Calculated properties

Calculations on thallium antimony sulfide (TlSbS2) (#2) with r2SCAN yield an E_form of -0.41 eV/atom. With r2SCAN, we obtain for Tl2Sb2O9P2 (#15) a density ρ of 5.18 g/cm³ and an E_coh of 4.59 eV/atom. Calculations on cesium antimony bromide (Cs3Sb2Br9) (#164) with r2SCAN+rVV10 yield a net spin moment of 0.00 Bohr magnetons per atom. With r2SCAN+rVV10, we obtain for Na7SBr2 (#123) a cell volume per atom of 34.0 Å³/atom. Calculations on SrTh2GeNb2O12 (#15) with r2SCAN yield a cell volume per atom of 13.4 Å³/atom. With r2SCAN+rVV10, we obtain for ScSbSe3 (#160) a shear modulus μ of 23 GPa and an E of 58 GPa. Calculations on YSiHBrF3 (#10) with r2SCAN yield an E_form of -2.65 eV/atom. With HSE06 with spin-orbit coupling where it matters, at 300 K, we obtain for ScSbS3 (#62) (carriers: electrons) a conduction-band DOS effective mass from HSE06 of 0.78 m_e. Calculations on the (113) surface of CIPS (CIPS) (#9) with r2SCAN+rVV10 (remark: perhaps lowered by a distortion) yield a specific surface energy of 0.43 J m⁻². Calculations on Sr2GeAs4 (#122) with r2SCAN+rVV10 yield a density ρ of 4.78 g/cm³, a ΔE vs. competing phases of 80 meV atom⁻¹ and an E_coh of 3.64 eV/atom. Calculations on GaIn3LiP3TeS (#44) (temperature: 300) with r2SCAN+rVV10 yield a max. principal κ_L (300 K, BTE, r2SCAN) of 15.81 W/(m·K), a Tr(κ_L)/3 of the isotopically pure material at 300 K (BTE, r2SCAN functional) of 11.05 W/(m·K), a four-phonon scattering rate of heat-carrying phonons normalized to their total rate at 300 K (Boltzmann equation, r2SCAN functional) of 21.0 %, a phonon mean free path at 50% cumulative lattice thermal conductivity at 300 K (BTE, r2SCAN) of 68.9 nm, a r2SCAN-BTE κ_l ∥ a at 300 K of 13.59 W/(m·K) and a lattice thermal conductivity along the b axis at 300 K (BTE, r2SCAN) of 15.81 W/(m·K). With GW (G0W0 from r2SCAN), we obtain for Li5Sc4WIr4AuSn5 (I-4) (start: r²SCAN) a calculated energy gap of 1.01 eV. With r2SCAN, we obtain for MoCsBr4 (#160) a cell volume per atom of 36.0 Å³/atom. With r2SCAN, we obtain for SnAl2ZnSb4 (#121) a K_0 of 52 GPa. With G0W0 from r2SCAN, with spin-orbit coupling where it matters, averaged at 300 K, over all directions, we obtain for Ta3HfLaCa3O14 (#166) (start: r²SCAN, carriers: holes) an average hole effective mass (G0W0) of 2.52 m_e. With r2SCAN+rVV10, we obtain for W2AlTlO8 (#164) an E_form of -2.36 eV/atom. Calculations on Ti3Li4S8 (#166) with r2SCAN yield a shear modulus μ of 34 GPa and an E of 84 GPa. Calculations on V2LaSr2O7 (#139) with r2SCAN yield a largest local moment of 1.10 μ_B, a μ_0M of 0.00 T, a magnitude of the spin polarisation P at the Fermi energy of 0.00 % and an energy advantage of parallel spin alignment over the best alternative arrangement of -19 meV per magnetic atom. With PBEsol, we obtain for ZrHfScN3 (#44) a phonon-limited electrical resistivity at 300 K in the lowest-resistivity direction of 9.86 micro-ohm cm, a ratio of the largest to the smallest principal resistivity of 1.36, a Ziman resistivity ρ_e-ph at T = 77 K of 0.75 micro-ohm cm, a temperature coefficient of the phonon-limited resistivity at 300 K of 0.466 % per K, a τ_Drude(300 K) of 9.0 fs and a DFT-PBEsol intraband plasma frequency of 7.08 eV. With HSE06, we obtain for Cu2KSbSe4 (#121) a net spin moment of 0.00 Bohr magnetons per atom. With r2SCAN, we obtain for AlYBa2O5 (#11) an E_form of -3.35 eV/atom. With r2SCAN+rVV10, we obtain for Pt3HgS4 (#14) a density ρ of 9.67 g/cm³, a ΔE vs. competing phases of 29 meV atom⁻¹ and an E_coh of 4.36 eV/atom. Calculations on cubic Y2O3 (Ia-3) (temperature: 300) with HSE06 yield a largest eigenvalue of the κ_l tensor at 300 K (HSE06 + BTE) of 12.93 W/(m·K), a HSE06-BTE average κ_lat at 300 K with no isotope scattering of 13.02 W/(m·K), a HSE06-BTE ratio of four-phonon to total scattering for heat-conducting modes at T = 300 K of 2.0 %, a phonon mean-free-path at a normalised accumulated thermal conductivity of 0.5 at 300 K (Peierls–Boltzmann equation, HSE06) of 126.2 nm, a lattice contribution to the a-axis thermal conductivity at 300 K (HSE06 + BTE) of 12.93 W/(m·K) and a κ_ph,b (300 K, HSE06 BTE) of 12.93 W/(m·K). Measurements on it find a thermal conductivity of 13.4 W/(m K) (cubic, single crystal). With r2SCAN, we obtain for Hg2SnP2Se (I-4m2) a shear modulus μ of 22 GPa and an E of 59 GPa. Calculations on RaIn4S7 (Pc) with r2SCAN yield a cell volume per atom of 28.1 Å³/atom. Calculations on NiLuC2 (102) (#38) (ISPIN = 1) with r2SCAN yield a specific surface energy of 1.80 J m⁻². Calculations on wolframite indium niobate with r2SCANh (remark: without LO-TO splitting) yield a top zone-centre optical mode of 824 1/cm. Measurements on it find a highest zone-centre phonon of 817 cm⁻¹ (powder, Raman spectroscopy). Calculations on Ge3Te4 (#166) (spin-orbit: if heavy) with the Boltzmann equation for a metal (r2SCAN, scaled by Ziman's formula, with PBEsol's spin-orbit correction) yield an electrical resistivity due to phonon scattering at 77 K in the Ziman approximation, using r2SCAN with any correction for spin-orbit interaction of 16.85 micro-ohm cm. Calculations on BiInSnGeTe6 (P-3) with r2SCAN+rVV10 yield a shear modulus μ of 14 GPa and an E of 34 GPa. Calculations on Al6Ca3LiO12 (#35) with r2SCAN yield a cell volume per atom of 16.6 Å³/atom. With r2SCAN, we obtain for cobalt dioxide (CoO2) (#62) a shear modulus μ of 94 GPa and an E of 235 GPa. With r2SCAN, we obtain for Mo5SnO8 (011) (#14) an E_vac − E_VBM of 4.68 eV.